We ran r2SCAN+D4 on 1T-PtTe₂ and found that its volume is 25.1 Å³ per atom. Experiment gives it a volume of 24.43 Å³/atom (diffraction).
We ran r2SCAN+rVV10 on TlPb₂BrCl₆ (P2₁/c, No. 14) and found that its volume is 27.3 Å³ per atom.
We ran r2SCAN+rVV10 on Te₂At (P4/nmm, No. 129) and found that its volume is 38.1 Å³ per atom.
When PbCu₂SiS₄ (Ama2, No. 40) is calculated with r2SCAN+rVV10, the volume is 19.8 Å³ per atom.
We ran r²SCAN on Ti₅Al₂C₄ (R-3m, No. 166) and found that its volume is 12.5 Å³ per atom.
We ran r2SCAN+rVV10 on Ca2RuH6 (Fm-3m) and found that its volume is 10.2 Å³ per atom.
When LuMg₂ (P4/nmm, No. 129) is calculated with r²SCAN, the volume is 24.7 Å³ per atom.
When Sc₄O₄SeS (P-3m1, No. 164) is calculated with r2SCAN+rVV10, the volume is 13.8 Å³ per atom.
We ran r2SCAN+rVV10 on AsTe₃ (C2, No. 5) and found that its volume is 29.7 Å³ per atom.
We ran r2SCAN+rVV10 on BiRhS (P213) and found that its volume is 19.4 Å³ per atom.
When SmNi₄Sn (Cmmm, No. 65) is calculated with r²SCAN, the volume is 15.3 Å³ per atom.
When TbThAl4 (F-43m) is calculated with r²SCAN, the volume is 21.0 Å³ per atom.